At the PBEsol level, Cd$_{2}$SeTe (Pmn2$_{1}$) shows a ΔH$_{f}$ of -0.5 eV/atom.
According to WC, SiO$_{2}$ (silicon(IV) oxide) (Cc) has a calculated smallest valence-to-conduction band gap at the same k-point of 5.757 eV. In experiments on SiO2 (P42/mnm), the optical gap is 8.75 eV (single crystal, 290 K, optical absorption threshold).
At the PET-OMat-S (machine-learned potential) level, Ag5CuSn2 (Pm) shows a ΔH$_{f}$ of 0.0 eV/atom.
According to rSCAN, the strontium lead titanium oxide SrPbTi$_{2}$O$_{6}$ (I4mm) (remark: doubtful: it includes the strain energy of another functional's geometry) has a ΔH$_{f}$ of -3.0 eV/atom.
According to PBEsol, the vanadium cobalt silicide VCoSi (Pnma) (under biaxial strain of -1.5% in the (001) plane) has a distance from cobalt to the furthest atom in its first coordination sphere of 2.254 angstrom and an ε$_{zz}$ (z normal to the (001) plane) of 1.180 %.
According to MACE-MPA-0+D3(BJ) (machine-learned potential), Cs$_{6}$OBr$_{4}$ (R-3c) has a cell volume per atom of 43 Å³/atom.
At the HSE06@PBE level, CdZnGe$_{2}$O$_{6}$ (R3) shows a calculated electronic band gap of 3.3 eV.
According to PBEsol, Zn$_{6}$S$_{3}$SeTe$_{2}$ (P3m1) (under biaxial strain of -1.6% in the (0001) plane) has an elastic strain energy of 5.134 meV atom⁻¹ and an average in-plane normal stress (+ tensile, − compressive) of -2.147 GPa.
According to PBEsol+D3, the magnesium zinc sulfide MgZn$_{2}$S$_{3}$ (P3m1) has a cell volume per atom of 20 Å³/atom.
At the r2SCAN level, the bismuth aluminum oxide BiAlO$_{3}$ (R3m) (under biaxial strain of -1.5% in the (0001) plane) shows a cell length a of 5.289 angstrom, a c-axis length of 6.744 angstrom, a D$_{calc}$ of 8.659 g/cm^3, an avg. NN distance r$_{NN}$ of 1.933 angstrom, a shortest O–neighbor distance in the first coordination shell of 1.849 angstrom and an ε$_{zz}$ (z normal to the (0001) plane) of 0.398 %. Experiment gives unstrained BiAlO3 (perovskite, R3c) a density of 8.201 g/cm³ (from unit-cell volume).
At the PBE level, rutile iridium(IV) oxide (remark: doubtful: it includes the strain energy of another functional's geometry) shows a ΔH$_{f}$ of -0.8 eV/atom. As measured, it has a formation enthalpy of -243 kJ/mol (298 K, Barin thermochemical tables).
At the r2SCAN level, the cobalt nickel silicide CoNiSi$_{4}$ (R-3m) shows a N(E$_{F}$) of 0.181 states/eV per atom.
At the r2SCAN level, the thallium silver selenide TlAg$_{3}$Se$_{2}$ (C2/m) ((001)-plane biaxial strain: -2.4%, cell clamped out of plane) shows an elastic strain energy of 8.731 meV atom⁻¹ and an average in-plane normal stress (+ tensile, − compressive) of -2.542 GPa.
According to PBE, the lead hafnium tin oxide Pb$_{3}$HfSn$_{2}$O$_{9}$ (Cmmm) (6 GPa) has a calculated smallest valence-to-conduction band gap at the same k-point of 2.655 eV.
According to PET-MAD-S 1.6 (machine-learned potential), NbF$_{5}$ (niobium(V) fluoride) (I4/m) (remark: doubtful: it includes the strain energy of another functional's geometry) has a ΔH$_{f}$ of -3.3 eV/atom. In the lab, NbF5 (C2/m) shows a formation enthalpy of -1814 kJ/mol (at 298 K, by fluorine combustion calorimetry).
At the GFN1-xTB (tight binding) level, TiMoSSe3 (P3m1) (remark: doubtful: it relaxed to a cell whose proportions differ from the given one's by over 8%) shows a cell volume per atom of 19 Å³/atom.
At the PBEsol level, Cu2In3Sn (Amm2) (at 1.5 GPa) shows a cell volume per atom of 20 Å³/atom.
According to PBE+D3, MgSnN2 (Ima2) has a ΔH$_{f}$ of 0.1 eV/atom.
At the PBE level, hexagonal molybdenum monophosphide (5 GPa) shows a density of states within about 0.2 eV of the Fermi energy of 0.387 states/eV per atom and a mean Fermi velocity ⟨v$_{F}$⟩ of 6.234 10⁵ m/s.
According to MACE-MPA-0 (machine-learned potential), the magnesium cadmium oxide Mg$_{3}$CdO$_{4}$ (Pm-3m) has a G$_{H}$ of 78.45 GPa, an E$_{VRH}$ of 198.5 GPa, an elastic tensor component C$_{11}$ of 224.9 GPa, an elastic tensor component C$_{12}$ of 99.15 GPa, an elastic tensor component C$_{44}$ of 90.95 GPa and a ν$_{H}$ of 0.265.
According to PBE, SrFeNO$_{2}$ (P4/mmm) (under biaxial strain of -2% in the (001) plane) has a cell length a of 3.917 angstrom, a c-axis length of 3.634 angstrom, a D$_{calc}$ of 5.644 g/cm^3, an avg. NN distance r$_{NN}$ of 2.044 angstrom, a shortest N–neighbor distance in the first coordination shell of 1.817 angstrom and a distance from nitrogen to the furthest atom in its first coordination sphere of 1.817 angstrom.
At the MACE-MPA-0+D3(BJ) (machine-learned potential) level, the barium zirconium titanium oxide Ba$_{2}$ZrTiO$_{6}$ (P4/mmm) (under uniaxial strain of +2.4% in the [110] direction, other dimensions fixed) shows an elastic strain energy of 6.979 meV atom⁻¹ and a uniaxial stress σ (positive in tension) of 6.485 GPa.
At the PBE level, NaBiS$_{2}$ (sodium bismuth disulfide) (R-3m) (under biaxial strain of -1.5% in the (0001) plane) shows a cell volume per atom of 24 Å³/atom.
At the PBEsol level, monoclinic copper germanium sulphide shows a cell volume per atom of 18 Å³/atom.
According to PBE, Ta$_{3}$Nb$_{3}$CN$_{5}$ (Cm) (under biaxial strain of +1.6% in the (001) plane) has a density of states within about 0.4 eV of the Fermi energy of 0.281 states/eV per atom.
At the PBEsol level, CoRhAl$_{2}$ intermetallic (P4/mmm) shows a cell volume per atom of 12 Å³/atom.
At the LDA level, HfWN (P31m) (+1.6% biaxial strain in the (11-20) plane) shows a cell volume per atom of 13 Å³/atom.
According to rSCAN, SiGe (P6$_{3}$/mmc) has a ΔH$_{f}$ of 0.5 eV/atom.
At the PET-MAD-S 1.6 (machine-learned potential) level, PbSiC$_{2}$ (I-42d) (using the SnSiC$_{2}$ cell parameters) shows an incompressibility of 213 GPa.
According to EAM (force field), Co$_{2}$NiAl intermetallic (P-6m2) (remark: doubtful: it relaxed to a cell whose proportions differ from the given one's by over 8%) has an incompressibility of 120 GPa.
At the PBE level, the indium gallium phosphide In$_{4}$GaP$_{5}$ (I-4m2) shows a lowest zone-center optical phonon frequency (negative if imaginary) of 53.56 cm^-1.
At the PBE level, polar orthorhombic zirconium(IV) oxide (under biaxial strain of +2% in the (100) plane) shows a cell length a of 5.254 angstrom, a cell parameter along the b axis of 5.204 angstrom, a c-axis length of 5.233 angstrom, a D$_{calc}$ of 5.721 g/cm^3, an avg. NN distance r$_{NN}$ of 2.098 angstrom and a shortest O–neighbor distance in the first coordination shell of 2.069 angstrom. In the lab, ZrO2 (Pca21) shows a = 5.26, b = 5.068, c = 5.077 Å (diffraction, on the paper's own axes). In the lab, unstrained ZrO2 (α, P21/c) shows a density of 5.68 g/cm³.